Simulation summary

[rMS-RPBEl] B19 AuTi in Pmma (remark: doubtful): formation energy from the elements = -0.5 eV per atom
[r²SCAN] MgZrNi4 in F-43m: frequency of the highest optical mode at Γ in the computed cell = 351.3 cm-1, ν_VRH = 0.299, longitudinal sound velocity vl (polycrystalline) = 6.038 km/s, S-wave velocity of the polycrystalline material = 3.236 km/s, Debye temperature (elastic) = 456.1 K
[r²SCAN] ZrHfB in P2/c, 2/2 superlattice: mean atomic volume = 17 Å³ per atom
[PBEsol] MoP2 in Cmc21: mean atomic volume = 14 Å³ per atom
[r²SCAN] Os2MnCoSn8 in P422, 1 + 1 superlattice (remark: doubtful: it includes the strain energy of another functional's geometry): formation energy from the elements = 0.1 eV per atom
[PBEsol] CoCuAuNi2 in Pmn21, 2 + 2 superlattice: calculated density = 12.10 g/cm³, avg. NN distance rNN = 2.453 Å, cell parameter a = 2.611 Å, lattice constant b = 5.169 Å, lattice parameter c = 17.77 Å, average bond length from Au to its 12 closest atoms = 2.623 Å
[rSCAN] Cd2HgMgSe4 in P222_1, 2/2 superlattice: mean atomic volume = 28 Å³ per atom
[r²SCAN] RuFeN4 in P2_12_12, 2/2 superlattice: mean atomic volume = 8 Å³ per atom
[LDA] AuCuBa4As2 in P4/nmm, 2/2 superlattice: calculated VBM–CBM gap = 0.4 eV
[vdW-DF3-opt1] orthorhombic platinum monosilicide in Pnma (remark: doubtful: it includes the strain energy of another functional's geometry): formation energy from the elements = -0.7 eV per atom; vs measured: formation enthalpy -120 kJ/mol (298.15 K)
[revTPSS] ZnPd4Sr2Ge3 in P-4m2: calculated VBM–CBM gap = 0.0 eV
[r2SCAN+D3(BJ)] TiHfS4 in P-6m2, 1/1 superlattice (remark: doubtful): lattice parameter c = 12.20 Å